[HSE06+D3(BJ)] InS (indium monosulfide) (C2/m): volume = 24.9 A^3/atom [measured: InS (Pnnm): volume 23.29 Å³/atom (diffraction)]
[GGA-PBEsol] Cd1 Sr1 Zn1 (P4/nmm): DOS near E_F (about ±0.2 eV) = 0.655 states/eV per atom, G_H = 17.29 GPa, VRH-averaged elastic modulus E = 44.75 GPa, elastic stiffness coefficient c11 = 54.46 GPa, elastic stiffness coefficient c12 = 23.19 GPa, elastic stiffness coefficient c13 = 30.10 GPa
[HSE] Al2 As2 In1 P1 (Imm2), external pressure of 1 GPa: theoretical E_g = 2.19 eV
[GGA-PBEsol] Zr3N4 (zirconium(IV) nitride) (C2/m): volume = 13.3 A^3/atom [measured: Zr3N4 (I-43d): volume 10.94 Å³/atom (diffraction)]
[GGA-PBEsol] CaO (calcium oxide) (P6_3/mmc), (0001) in-plane biaxial strain of +0.75%: wavenumber of the lowest-lying optical phonon at the Brillouin zone centre (negative if imaginary) = 177.2 cm-1, orientationally averaged electronic relative permittivity ε_r,∞ = 3.928, orientationally averaged refractive index in the long-wavelength limit = 1.982, birefringence (n_e − n_o) = 0.040 [measured: unstrained CaO (Fm-3m): electronic permittivity 3.27; unstrained CaO (cubic, Fm-3m): refractive index 1.83 (at 589 nm, light microscopy)]
[r²SCAN] Al1 As4 Ga2 In1 (Cm) (remark: doubtful): orientationally averaged electronic relative permittivity ε_r,∞ = 10.84, orientationally averaged refractive index in the long-wavelength limit = 3.292
[DFT-LDA] Mo1 Rh1 Ta1 Ti1 (F-43m): formation energy = -0.47 eV/atom
[HSE] Be2 Cd2 S1 Te3 (Pmm2): wavenumber of the lowest-lying optical phonon at the Brillouin zone centre (negative if imaginary) = 30.89 cm-1
[optPBE-vdW] Ir1 Mo2 Ni1 (I4/mmm): formation energy = -0.14 eV/atom
[r²SCAN] YBiO3 (R-3), at 2 GPa: volume = 15.1 A^3/atom
[DFT-LDA] hexagonal boron nitride, shear strain of +2.4% between the [11-20] and [0001] directions: strain energy = 0.099 meV atom⁻¹, stress in shear = 0.145 GPa
[r²SCAN] Ni3Ge (P63/mmc), +2.4% uniaxial strain along [1-100]: volume = 11.1 A^3/atom
[r²SCAN] Co4 Ge4 Zr3 (Immm), (001) in-plane biaxial strain of -0.8% (remark: without LO-TO splitting): highest phonon wavenumber at q = 0 (without LO–TO splitting) = 307 cm-1
[rVV10] Ge1 S2 Se6 Sn3 (P3m1): wavenumber of the lowest-lying optical phonon at the Brillouin zone centre (negative if imaginary) = 15.90 cm-1
[HISS+SOC] Ag2 Cl4 Zn1 (I-42m): wavenumber of the lowest-lying optical phonon at the Brillouin zone centre (negative if imaginary) = 33.44 cm-1
[EAM (force field)] Ta2Ag (P4/nmm) (remark: doubtful: it relaxed to a cell whose proportions differ from the given one's by over 8%): elastic stiffness coefficient c44 = 75.41 GPa, Hill-averaged Poisson ratio = 0.346, longitudinal acoustic velocity (polycrystalline average) = 3.877 km s⁻¹, v_t (polycrystal) = 1.883 km s⁻¹, Debye temperature from elastic wave velocities = 239.3 K